PET-OMat-S+D3(BJ) (machine-learned potential) gives trigonal ordered Ga0.625Al0.375Te (P3m1) a bulk modulus B of 20 GPa. RPBE gives trigonal KTlCl2 (P-3m1) a θD^el of 137.3 K. PBEsol gives orthorhombic lead zirconate (Amm2) a computed band-gap energy of 2.6 eV. PBEsol gives tetragonal FePtNi6 (P4/mmm) (+3% uniaxial strain along [100]) a computed band-gap energy of 0.0 eV. Experiment gives unstrained CsHgBr3 (trigonal noncentrosymmetric, P32) a band gap of 3.0 eV (powder, UV-vis diffuse reflectance). WC gives cubic CsHgBr3 (Pm-3m) (-3% uniaxial strain along [111]) a computed band-gap energy of 0.0 eV. PET-OMat-S (machine-learned potential) gives cubic niobium disulfide (Pa-3) (at 8 GPa) (remark: doubtful: it includes the strain energy of another functional's geometry) an enthalpy relative to the trigonal prismatic 2H phase of 382.4 meV atom⁻¹. PBEsol gives monoclinic Mg4SSeTe2 (Cm) (remark: doubtful) a mh* (harmonic average over directions) of 0.424 m₀. PBE+SOC predicts that silver has a D(E) averaged from about 0.2 eV below to about 0.2 eV above EF of 0.280 states/eV per atom and a Fermi velocity averaged over the Fermi surface of 13.90 10⁵ m/s. r2SCAN predicts that Sr2ZrRuO6 (I4/m) (at 1.5 GPa) has a net magnetic moment μ of 0.2 μB/atom. SCAN gives trigonal WSTe (P-3m1) (P-3m1 order with 15% unlike pairs) (remark: doubtful: it includes the strain energy of another functional's geometry) a formation enthalpy of -0.3 eV per atom. PET-OMat-S (machine-learned potential) predicts that hexagonal Ca3Ag3AsP2 (P-62m) (P-62m order with 44% unlike pairs) has a formation enthalpy of -0.8 eV per atom. MACE-MPA-0 (machine-learned potential) predicts that PdCo2Si6 (P-3m1) has a lowest zone-centre optic mode frequency (negative when imaginary) of 66.79 cm^-1. r2SCAN+D3(BJ) gives rhombohedral InGa4AlP6 (R3) (+2% biaxial strain in the (0001) plane) an E(ε) − E(0) of 9.892 meV atom⁻¹ and a mean in-plane stress σ∥ (positive = tensile) of 3.709 GPa. PET-OMat-S (machine-learned potential) gives tetragonal Cd7Al (P4/mmm) a lowest zone-centre optic mode frequency (negative when imaginary) of 29.52 cm^-1. LDA predicts that tetragonal Mg2ZrSnO6 (P4/mmm) has a formation enthalpy of -2.4 eV per atom. PBE+D3(BJ) predicts that monoclinic hafnium tetrachloride (P2/c) (+1.5% biaxial strain in the (001) plane) has a computed Eg (direct) of 4.025 eV.